compound	symmetry	system	theory	remark	net spin moment [μB/atom]	experimental value
Co2RuScC	P4/mmm, No. 123	+1% biaxial strain parallel to (001)	optB88-vdW	-	0.2	-
VBr2 (vanadium(II) bromide)	P-3m1, No. 164	-	BEEF-vdW	-	1.0	-
SrTbZn2Ga2	P-3m1	-	hybrid DFT (HSE06)	-	1.0	-
O (oxygen)	P42/mnm, No. 136	at 3 GPa	r2SCAN+D3(BJ)-ATM	-	1.0	-
zinc-blende manganese telluride	-	-	DFT (PBEsol)	not the ground state	2.4	-
Mn2CoSn	F-43m	-	LDA (VWN)	-	1.8	saturation moment per atom 0.745 μB (polycrystal, 5 K, SQUID)
CuSeO3 (copper selenite)	P21/m, No. 11	-	DFT (PBEsol)	-	0.1	CuSeO3 (Pnma): saturation moment per atom 0.16 μB (powder, SQUID magnetometry in 1 T)
RuCo2Ni2	R-3m	+1.6% biaxial strain in the (0001) plane	DFT (PBEsol)	-	0.8	-
CrRh2Sn	I4/mmm	+2% uniaxial strain along [110], other dimensions held	rev-vdW-DF2+SOC	-	0.0	-
Co2B (dicobalt boride)	I4/mcm, No. 140	-	MS1	-	0.9	net moment 0.54 μB/atom (at a low temperature, by magnetometry, on a single crystal)
Pb4Mn	Im-3m, No. 229	-	DFT (r2SCAN)	-	0.8	-
AlCo4Si3	Im-3m, No. 229	-	DFT (LDA)	-	0.2	-